First-principles data

Within revTPSS, LaB4 (P4/mbm) is found to have an a of 7.280 Å and a unit-cell edge length c of 4.158 Å. In the lab, LaB4 (P4/mbm) shows a = 7.323, c = 4.181 Å (tetragonal).

Within DFT (PBEsol), kesterite CZGeS (I4̄, #82) is found to have a calculated E_g^dir of 0.63 eV. As measured, Cu2ZnGeS4 (I-4) has a band gap of 2.11 eV (10 K, optical transmission).

Within HSE06+D3, δ-tantalum(III) nitride is found to have an enthalpy of formation of -1.0 eV atom⁻¹. When TaN (phase not stated) is measured, the formation enthalpy is -58.2 kcal/mol (298 K).

BaHo₂O₅Zn (Pnma, #62) was studied in HSE06+D3, where its enthalpy of formation equals -3.1 eV atom⁻¹.

gadolinium orthoferrite (GdFeO₃) (using the r2SCAN+U-optimized structure) was studied in hybrid DFT (HSE06) (remark: on the structure from r²SCAN+U), where its ε_inf equals 5.10.

Within vdW-DF-cx, gamma-copper monobromide (F4̄3m, #216) (remark: without LO-TO splitting) is found to have a highest-frequency Γ mode without LO–TO splitting of 139 cm-1. Experiment gives it a highest zone-centre phonon of 138 cm⁻¹ (single crystal, 80 K, Raman).

Cs₂Ge₃Te₈Zn (P2₁2₁2₁, #19) (r2SCAN+rVV10 optimized structure) was studied in r2SCAN0, where its calculated E_g^dir equals 1.92 eV. As measured, Cs2Ge3Te8Zn (P212121) has a band gap of 1.07 eV (orthorhombic).

Within G₀W₀@HSE06, scheelite strontium tungsten oxide (I4₁/a, #88) (geometry: r2SCAN) is found to have a calculated E_g^dir of 7.40 eV.

Fe₂GaMn (Fm3̄m, #225) was studied in DFT (r2SCAN), where its energy required to separate the solid into free neutral atoms equals 3.90 eV atom⁻¹.

AuGeY (P6₃mc, #186) was studied in vdW-DF3-opt2, where its a equals 4.440 Å and its unit-cell edge length c equals 7.278 Å. In the lab, AuGeY (P63mc) shows a = 4.406, c = 7.301 Å (single crystal, 295 K, single-crystal X-ray diffraction).

Within r2SCANh, β-gallia (geometry: r2SCAN) is found to have a calculated bandgap of 3.9 eV. In experiments on it, the band gap is 4.6 eV (β).

Within DFT (r2SCAN), Ba₄NaO₁₂Sb₃ (Im3̄m, #229) is found to have an ε_s of 23. Measurements on it find a static permittivity of 14.8 (cubic, at 1 MHz).

Within B3LYP, rubidium iron molybdate (RbFeMo₂O₈) (P3̄m1, #164) (remark: in its own antiferromagnetic order) is found to have a net magnetic moment μ of 0.0 μB per atom.

L12 HfRh₃ was studied in revPBE+D3, where its V/N equals 15 Å^3/atom. As measured, it has a volume of 14.96 Å³/atom (diffraction).

Within hybrid DFT (HSE06), thiospinel zinc thiochromite is found to have a net magnetic moment μ of 0.9 μB per atom. As measured, ZnCr2S4 (Fd-3m) has a saturation moment per atom of 0.8571 μB (single crystal, in a saturating field, 1.5 K, pulsed-field magnetisation).

TlCr5Se8 (C2/m) was studied in r2SCAN+rVV10, corrected for spin-orbit coupling, where its calculated bandgap equals 0.3 eV.

arsenous iodide (AsI₃) (R3̄, #148) was studied in B3LYP (remark: it relaxed far from the starting structure), where its V/N equals 83 Å^3/atom. Measurements on it find a volume of 40.19 Å³/atom (diffraction).

Within OFR2, dithorium trisulfide (Th₂S₃) (Pnma, #62) is found to have an enthalpy of formation of -2.1 eV atom⁻¹. Experiment gives Th2S3 (Pnma) a formation enthalpy of -262 kcal/mol (298 K).

Within BEEF-vdW, L12 AuCu₃ is found to have an a of 3.823 Å. Experimentally, AuCu3 (Pm-3m) has a = 3.746 Å (polycrystal, X-ray diffraction).

Within DFT (PBE), monazite-type samarium(III) phosphate is found to have a V/N of 12 Å^3/atom. As measured, it has a volume of 11.85 Å³/atom (diffraction).

boron subphosphide (B₆P) (R3̄m, #166) was studied in PBE+D3, where its a equals 5.954 Å and its unit-cell edge length c equals 11.751 Å. Measurements on it find a = 5.984, c = 11.85 Å (boron carbide type, 300 K, X-ray diffraction).

Within PBEsol-1/2, Cu₂S₄SnTl₂ (Ibam, #72) (geometry: r2SCAN) is found to have a calculated bandgap of 1.3 eV. In the lab, it shows a band gap of 1.4 eV (powder).

Within DFT (PBEsol), NiSi₃Y (Cmmm, #65) is found to have a longitudinal sound speed of 7.25 km s⁻¹, a shear sound velocity of 4.37 km s⁻¹ and a θ_Debye of 571 K. In the lab, NiSi3Y (Cmmm) shows a Debye temperature of 466 K (orthorhombic Cmmm, single crystal, calorimetric, thermal relaxation calorimetry).

Within MS2, β-K2SO4-type thallous selenate (remark: it relaxed far from the starting structure) is found to have an a of 7.924 Å, a lattice constant b of 5.818 Å and a unit-cell edge length c of 11.395 Å. Experiment gives it a = 7.939, b = 6.084, c = 10.965 Å (diffraction, on the paper's own axes).

H₂Mg₇O₁₆Si₄ (C2, #5) was studied in HSE06+D3, where its V/N equals 9 Å^3/atom. When H2Mg7O16Si4 (Pmma) is measured, the volume is 9.28 Å³/atom (diffraction).

dicesium chromate (Cs₂CrO₄) (Pnma, #62) was studied in HSEsol, where its V/N equals 21 Å^3/atom. Measurements on it find a volume of 20.71 Å³/atom (diffraction).

CsCl-type titanium nickelide was studied in DFT (PBEsol), where its net magnetic moment μ equals 0.0 μB per atom.

Within BEEF-vdW, cubic iron monogermanide is found to have a longitudinal sound speed of 5.40 km s⁻¹, a shear sound velocity of 3.11 km s⁻¹ and a θ_Debye of 438 K. When it is measured, the Debye temperature is 390 K (cubic B20, single crystal, calorimetric, low-temperature specific heat).

bixbyite indium sesquioxide (Ia3̄, #206) was studied in BLYP, where its enthalpy of formation equals -1.6 eV atom⁻¹. As measured, it has a formation enthalpy of -925.79 kJ/mol (cubic, 298.15 K).

Within vdW-DF3-opt2, B₃KO₉Zn₄ (P2/c, #13) is found to have an a of 6.880 Å, a lattice constant b of 5.012 Å, a unit-cell edge length c of 12.466 Å and a β of 92.35 degrees.

Within DFT (PBEsol), cerium monosilicide (CeSi) (Pnma, #62) is found to have an a of 8.111 Å, a lattice constant b of 3.837 Å and a unit-cell edge length c of 5.733 Å. In the lab, it shows a = 8.301, b = 3.966, c = 5.965 Å (295 K, neutron powder diffraction, on the paper's own axes).

tetragonal potassium azide was studied in r2SCAN0, where its calculated bandgap equals 6.6 eV.